Calculated properties

Cs₃Ga₆IrS₁₂ in R3
functional: r²SCAN
average volume per atom: 34.0 A^3/atom

LiAlGeSiN4 in I-4
functional: r²SCAN
average volume per atom: 10.1 A^3/atom

CaWN₂ in P2₁/m
functional: r²SCAN
average volume per atom: 11.5 A^3/atom

Gd₂NH₃ in Pn3̄m
functional: HSE06
average volume per atom: 12.9 A^3/atom

AgBi₈Sc₇(BO₃)₁₆ in P1̄
functional: r2SCANh
average volume per atom: 11.4 A^3/atom

beta-vanadium pentoxide in P2₁/m
functional: r2SCAN+U+rVV10
average volume per atom: 11.1 A^3/atom
lab value: V2O5 (Pmmn): volume 12.91 Å³/atom (diffraction)

BaTi₃₀Mo₆N₃₉ in P3̄1m
functional: r²SCAN
average volume per atom: 10.3 A^3/atom

PtSiS in P2₁3
functional: r2SCAN+rVV10
average volume per atom: 16.2 A^3/atom

Cu2AlO2(BO3) in P21/c
functional: HSE06
average volume per atom: 9.2 A^3/atom

Zn₇Be₂₄SnTe₃₂ in P4̄3m
functional: r2SCANh
average volume per atom: 24.4 A^3/atom

CaAlRhO₄ in Pnma
functional: r²SCAN
average volume per atom: 10.2 A^3/atom

copper(II) hydrogen sulfate in P2₁/c
functional: PBEsol
average volume per atom: 11.2 A^3/atom